Ba2CuB2O6 in R-3m, P = 12 GPa by DFT (PBE) → volume per atom 11.5 A^3/atom [measured: Ba2CuB2O6 (Pnma) at ambient pressure: volume = 14.30 Å³/atom (diffraction)]
hexagonal TiSe in P6$_{3}$/mmc, #194, (0001) in-plane biaxial strain of -2.4% by r²SCAN+rVV10 → volume per atom 16.4 A^3/atom [measured: unstrained TiSe (P63/mmc): volume = 17.06 Å³/atom (diffraction)]